Calculated properties

When VMn [Pm-3m] is calculated with DFT (PBEsol), the volume is 11 Å³ per atom. As measured, it has a volume of 12.19 Å³/atom (diffraction).